Computed values

DFT (LDA) gives SiSSe (P3m1) a bulk modulus of 46 GPa.
MACE-MPA-0 (machine-learned potential) gives Sc3BSn (Pm-3m) (on the lattice of Sc3BPb) a bulk modulus of 57 GPa.
DFT (PBEsol) predicts that body-centered cubic Mo has a bulk modulus of 281 GPa. Experimentally, it has a bulk modulus of 273 GPa (bcc, 298 K).
DFT (PBEsol) predicts that SnGeS2 (P4/mmm) has a bulk modulus of 65 GPa.
PET-OMat-S (machine-learned potential) predicts that Ti2TaNbW4 (P2/m) has a bulk modulus of 206 GPa.
DFT (PBEsol) predicts that CuAu-ordered Ga2PAs (P-4m2) has a bulk modulus of 77 GPa.
DFT (PBEsol) gives Ca$_2$RuH$_6$ (Fm$\bar{3}$m, cubic) a bulk modulus of 62 GPa.
DFT (r2SCAN) predicts that TiInN$_2$ (P4/mmm, tetragonal) (lattice parameters set to HfTiN$_2$ values) has a bulk modulus of 280 GPa.
PET-MAD-S 1.6 (machine-learned potential) predicts that In2GaAl2Sb5 (R3m) has a bulk modulus of 46 GPa.
PET-OMAD-S (machine-learned potential) predicts that AuInSTe (R3m, rhombohedral) has a bulk modulus of 46 GPa.
rev-vdW-DF2 predicts that PbSnBr$_6$ (P312, trigonal) has a bulk modulus of 9 GPa.
SevenNet-l3i5 (machine-learned potential) gives Ga$_2$AlInS$_6$ (Cm, monoclinic) a bulk modulus of 26 GPa.
DFT (PBEsol) predicts that Cd3Zn3SSe5 (P3m1) has a bulk modulus of 58 GPa.
GFN1-xTB (tight binding) predicts that Ga$_3$PAs$_2$ (Imm2, orthorhombic) has a bulk modulus of 60 GPa.
PBE+D3 gives chalcopyrite AgGaTe$_2$ a bulk modulus of 46 GPa. Experimentally, AgGaTe2 (I-42d) has a bulk modulus of 41.2 GPa (by x-ray diffraction under pressure, on a powder).
DFT (LDA) gives SnS$_2$ (Fd$\bar{3}$m, cubic) a bulk modulus of 46 GPa. As measured, SnS2 (berndtite, P-3m1) has a bulk modulus of 29 GPa (single crystal, isothermal, linear P-V fit to 5 GPa, static compression).
MACE-MPA-0 (machine-learned potential) predicts that WIn2B2 (Imm2) has a bulk modulus of 108 GPa.
PET-OMat-S (machine-learned potential) gives Y$_2$RuFeSi$_2$ (P$\bar{4}$m2, tetragonal) a bulk modulus of 92 GPa.
WC predicts that antifluorite Mg$_2$Sn has a bulk modulus of 44 GPa. When it is measured, the bulk modulus is 41.3 GPa (Voigt average from measured stiffnesses).
PET-OMat-S (machine-learned potential) predicts that Pt$_3$Pd$_5$Si$_8$ (Cm, monoclinic) has a bulk modulus of 154 GPa.
CHGNet 0.3.0 (machine-learned potential) predicts that Rh (Fm-3m) has a bulk modulus of 226 GPa. As measured, it has a bulk modulus of 270.4 GPa (298 K, isothermal).
PET-OMAD-S (machine-learned potential) predicts that In$_4$GaAlAs$_6$ (P3m1, trigonal) has a bulk modulus of 56 GPa.
PET-OMAD-S (machine-learned potential) gives YSc3AlN5 (Cm) a bulk modulus of 190 GPa.
SevenNet-l3i5 (machine-learned potential) predicts that Pd3Co3Si2 (Pmmm) has a bulk modulus of 184 GPa.
PET-OMat-S (machine-learned potential) gives RuNiAl$_3$ (I4mm, tetragonal) a bulk modulus of 158 GPa.
Stillinger-Weber (force field) predicts that Cd$_4$HgSe$_5$ (P6$_3$mc, hexagonal) has a bulk modulus of 53 GPa.
SevenNet-0 (machine-learned potential) gives Na2TaNbO6 (P4/mmm) a bulk modulus of 187 GPa.
GFN1-xTB (tight binding) predicts that Ga6NP5 (C222) has a bulk modulus of 71 GPa.
SevenNet-l3i5 (machine-learned potential) predicts that Fe$_2$CoNi (Pmma, orthorhombic) has a bulk modulus of 220 GPa.
SevenNet-0 (machine-learned potential) gives TiVGe$_2$ (Pmm2, orthorhombic) (remark: doubtful: it relaxed to a cell whose proportions differ from the given one's by over 8%) a bulk modulus of 117 GPa.
PET-OMat-S (machine-learned potential) predicts that TaMoN2 (P-6m2) has a bulk modulus of 311 GPa.
SevenNet-l3i5 (machine-learned potential) predicts that IrNi$_3$Si$_8$ (P4/mmm, tetragonal) (remark: doubtful: it relaxed to a cell whose proportions differ from the given one's by over 8%) has a bulk modulus of 165 GPa.